Calculated properties

PET-MAD-S 1.6 (machine-learned potential) run on Ga3AlAs4 in R3m, +2% uniaxial strain along [1-100], other dimensions held finished: strain energy per atom = 3.544 meV atom⁻¹, uniaxial stress (tension positive) = 2.435 GPa
DFT (LDA) run on indium gallium oxide InGaO₃ in P6₃/mmc, No. 194, -1.6% biaxial strain parallel to (0001) finished: cell volume per atom = 11.0 Å3/atom; vs experiment: unstrained InGaO3 (P63/mmc): volume 11.42 Å³/atom (diffraction)
rSCAN run on ordered CuS₀.₅Se₀.₅ in P3m1, No. 156 (remark: doubtful: it includes the strain energy of another functional's geometry) finished: ΔHf = -0.20 eV/atom
PET-OMat-S (machine-learned potential) run on ordered HgS₀.₅Se₀.₅ in R3m, No. 160 finished: lowest zone-center optical phonon frequency (negative if imaginary) = 23.92 cm⁻¹
GW (G₀W₀@PBE) run on ZrO2 in P42/nmc, -1.2% biaxial strain in the (001) plane finished: calculated E_gap = 5.66 eV; vs experiment: unstrained ZrO2 (tetragonal, P42/nmc): band gap 5.8 eV
PBE+D3(BJ) run on t-Se, +2.4% biaxial (0001) strain at constant perpendicular cell length (remark: doubtful) finished: average high-frequency dielectric constant = 17.61, mean long-wavelength refractive index = 4.197; vs experiment: unstrained Se (hexagonal, P3121): refractive index 2.5 (in the basal plane, absorption-edge study); unstrained Se (trigonal, P3121): electronic permittivity 12.8 (along c)
MACE-MPA-0 (machine-learned potential) run on barium titanium tin oxide Ba₃Ti₂SnO₉ in P4/mmm, No. 123, under 12 GPa pressure finished: cell volume per atom = 12.7 Å3/atom
DFT-PBE run on Pd₆SiGe₂ in P3, No. 143, +2.4% biaxial strain parallel to (0001) (remark: doubtful) finished: strain energy per atom = 3.547 meV atom⁻¹
DFT-r2SCAN run on tungsten platinum germanide W₂PtGe₅ in P4/mmm, No. 123 finished: cell volume per atom = 15.9 Å3/atom
PBE+U run on GdIr4Sn6 in I-42m finished: cell volume per atom = 22.0 Å3/atom
GFN1-xTB (tight binding) run on SiGe in P-6m2, -0.5% biaxial strain in the (10-10) plane finished: strain energy per atom = 0.542 meV atom⁻¹, direction-averaged in-plane stress σip (positive for tension) = -0.757 GPa
DFT-PBEsol run on CaPbPBr in Pmm2 (remark: without LO-TO splitting) finished: highest optical phonon frequency at Γ = 293 cm⁻¹
DFT-PBE run on lead calcium titanium oxide PbCaTi₂O₆ in I-42m, No. 121 (remark: doubtful) finished: me* = 2.67 m0
Tersoff (force field) run on ordered Ge₀.₆₂₅Si₀.₃₇₅ in P3m1, No. 156, -3.6% axial strain in the [0001] direction finished: lowest zone-center optical phonon frequency (negative if imaginary) = 69.65 cm⁻¹
DFT (LDA) run on chromium vanadium sulfide CrVS₄ in P-6m2, No. 187, -1.5% biaxial strain parallel to (0001) finished: DOS within ~0.2 eV of EF = 0.476 states/eV per atom, highest spin magnetic moment among all atomic sites = 0.000 μB, strain energy per atom = 5.706 meV atom⁻¹, direction-averaged in-plane stress σip (positive for tension) = -4.126 GPa
PET-OMat-S (machine-learned potential) run on rubidium thallium bromide RbTlBr₄ in P2₁/c, No. 14 finished: cell volume per atom = 39.6 Å3/atom
DFT-PBE run on Co in Fm-3m (remark: doubtful) finished: density ρ = 8.990 g/cm3, average nearest-neighbor distance = 2.488 Å, mean distance d_avg of the 12 nearest atoms from the Co site = 2.488 Å; vs experiment: density 8.7 g/cm³ (α, fcc, high-temperature phase)
DFT-r2SCAN run on magnesium cadmium zinc oxide MgCdZn₂O₄ in P3m1, No. 156 finished: calculated E_gap = 0.99 eV
DFT-PBE run on ordered LiCl₀.₅Br₀.₅ in R-3m, No. 166, shear strain of +2.25% between the [1-100] and [0001] directions finished: strain energy per atom = 0.482 meV atom⁻¹, shear stress τ = 0.360 GPa
PET-OMAD-S (machine-learned potential) run on CdHgZn6S8 in P3m1 (remark: without LO-TO splitting) finished: highest optical phonon frequency at Γ = 341 cm⁻¹
DFT-r2SCAN run on H2CdO2, sheet, -1% biaxial strain in its plane finished: lowest zone-center optical phonon frequency (negative if imaginary) = 229.9 cm⁻¹
SevenNet-l3i5 (machine-learned potential) run on cubic perovskite SrNbO₃, -1.5% biaxial strain parallel to (110) finished: cell volume per atom = 13.5 Å3/atom; vs experiment: unstrained SrNbO3 (Pnma): volume 13.07 Å³/atom (diffraction)
DFT-r2SCAN run on ordered HgS₀.₅Te₀.₅ in P4/nmm, No. 129, under 3 GPa pressure finished: lattice parameter along the a axis = 4.101 Å, lattice constant c = 11.46 Å, density ρ = 9.661 g/cm3, average nearest-neighbor distance = 2.686 Å, mean distance d_avg of the 6 nearest atoms from the Hg site = 2.889 Å
DFT-PBEsol run on ordered Sn₀.₅Si₀.₅O₂ in Cmmm, No. 65, +2% biaxial strain parallel to (001) finished: cell volume per atom = 10.2 Å3/atom
DFT-r2SCAN run on YGa2BN4 in P3m1 finished: density ρ = 5.286 g/cm3, average nearest-neighbor distance = 1.839 Å, lattice parameter along the a axis = 3.197 Å, lattice constant c = 10.47 Å, mean distance d_avg of the 4 nearest atoms from the Y site = 2.150 Å
MACE-MPA-0 (machine-learned potential) run on nickel tin antimonide Ni₃Sn₂Sb₂ in C2/m, No. 12, +1.5% axial strain in the [001] direction finished: cell volume per atom = 18.6 Å3/atom
rigid-ion Morse (force field) run on zirconium tin oxide ZrSn₃O₈ in P2, No. 3 finished: cell volume per atom = 12.0 Å3/atom
DFT-PBEsol run on AgGaSeS in I2₁2₁2₁, No. 24, -3% biaxial strain parallel to (001) finished: calculated E_gap = 0.59 eV; vs experiment: AgGaSeS (alloy, I-42d): band gap 2.33 eV (nanostructure, UV-vis absorption edge extrapolation)
DFT-HSE06 run on ordered CdS₀.₅Se₀.₅, freestanding sheet (remark: doubtful) finished: E_vac − E_CBM = 4.35 eV
DFT-PBE run on Sb₂TiAlO₆ in Pmm2, No. 25, under 5 GPa pressure (remark: doubtful: it relaxed to a cell whose proportions differ from the given one's by over 8%) finished: DOS within ~0.2 eV of EF = 0.264 states/eV per atom, spin polarization ratio near the Fermi energy = 36.22 %, highest spin magnetic moment among all atomic sites = 0.325 μB
PET-OMat-S (machine-learned potential) run on CrPSe₄, freestanding sheet, in-plane strain: -1.2%, biaxial finished: strain energy per atom = 1.954 meV atom⁻¹, average in-plane stress (tensile positive) = -0.716 N/m
PW91 run on In2PBr in Pmn21 finished: calculated Eg (direct) = 0.908 eV